DFT results

When Cu3Au-type Pt3Sn is calculated with r²SCAN, the mass per unit volume is 17.92 g/cm³, the crystal binding energy relative to isolated atoms is 5.47 eV atom⁻¹ and the electronic DOS g(E_F) is 0.30 per eV per atom.
We ran r²SCAN+U+rVV10 on KNiCl3 (P63/mmc, hexagonal) and found that its E_f is -1.53 eV atom⁻¹.
We ran r²SCAN+rVV10 on NaZrO(PO4) (C2/c, monoclinic) and found that its volume per atom is 12.6 Å3/atom.
When Ge2S3Br2 (P-3) is calculated with r²SCAN+D4, the E_f is -0.50 eV atom⁻¹.
When BiMnRuO6 (P42nm, tetragonal) is calculated with r²SCAN, the volume per atom is 11.6 Å3/atom.
When wurtzite BN is calculated with vdW-DF-cx, the mass per unit volume is 3.47 g/cm³ and the decomposition energy (negative if stable) is 19 meV/atom. Experimentally, BN (P63mc) has a density of 3.49 g/cm³ (w-BN, wurtzite-like).
When SnGe4Te5 (R3m, rhombohedral) is calculated with PBEsol, at 300 K with vibrations, the PBEsol volume at 300 K including vibrational effects is 27.33 Å3/atom.
When Cs3EuBr3Cl2 (Pc) is calculated with PBE, the volume per atom is 52.9 Å3/atom.
When Al3BC2 (P-3m1) is calculated with HSE06, the calculated E_g (direct) is 2.35 eV, the mass per unit volume is 2.75 g/cm³ and the decomposition energy (negative if stable) is 13 meV/atom.
When KCuCl3 (Cmcm, orthorhombic) is calculated with HSE06, the calculated band-gap energy is 2.54 eV.
We ran r²SCAN on Ni3Bi2S2 (R-3m, rhombohedral) and found that its mass per unit volume is 7.31 g/cm³, its decomposition energy (negative if stable) is 199 meV/atom, its crystal binding energy relative to isolated atoms is 3.61 eV atom⁻¹ and its electronic DOS g(E_F) is 0.44 per eV per atom. Measurements on Ni3Bi2S2 (parkerite, Pmc21) find a density of 8.4 g/cm³.
When Zn2Si2As3P (C2) is calculated with a fit to the RPA's screening (on r²SCAN's bands), the range-separation parameter μ is 1.23 Å⁻¹.
We ran evGW0 on orthorhombic Ca2Si (Pnma) and found that its calculated band-gap energy is 0.91 eV. Experiment gives it a band gap of 0.9 eV (298 K, from conductivity slope or optical absorption edge, not stated which).
We ran r²SCAN+U on MnF3 (C2/c, monoclinic) and found that its mass per unit volume is 3.67 g/cm³ and its decomposition energy (negative if stable) is -93 meV/atom. Experimentally, it has a density of 3.701 g/cm³ (monoclinic, VF3 type, powder, 291 K, X-ray diffraction).
We ran PBE on Ho2Au5 (C2/m, monoclinic) and found that its shear modulus is 27.8 GPa and its Young's modulus of elasticity is 77 GPa.
We ran HSE06 on HgIBr (Pmn21) and found that its calculated E_g (direct) is 2.49 eV. Measurements on HgIBr (alloy, Cmc21) find a band gap of 2.7 eV (approximate absorption edge from UV-vis diffuse reflectance).
We ran r²SCAN on FeB2 (Pmmn) and found that its magnetization M is 0.00 μB per atom.
When BaAl2S4 (Ama2, orthorhombic) is calculated with r²SCAN+rVV10, the volume per atom is 25.2 Å3/atom.
When K3Ag2Te2Cl (R-3m, rhombohedral) (start: r²SCAN) is calculated with G0W0 from r²SCAN, the minimum direct G0W0 band gap (r2SCAN starting point) is 1.96 eV and the ΔE_g (direct minus fundamental, G0W0 from r²SCAN) is 0.00 eV.
When CuMn2Te4 (Fd-3m, cubic) is calculated with r²SCAN, the volume per atom is 25.8 Å3/atom.
When Cs2LiFeF6 (P-3m1, trigonal) is calculated with HSE06, the calculated E_g (direct) is 5.27 eV and the mass per unit volume is 4.11 g/cm³.
When Cr3P (Pm-3n, cubic) is calculated with PBE, the magnetization M is 0.00 μB per atom.
We ran r²SCAN on Li2Si2O5 (Ccc2, orthorhombic) and found that its bulk elastic modulus is 83 GPa.
When K5AuO2I2 (I4/mmm) is calculated with r²SCAN, the mass per unit volume is 4.07 g/cm³, the decomposition energy (negative if stable) is 64 meV/atom and the crystal binding energy relative to isolated atoms is 2.93 eV atom⁻¹.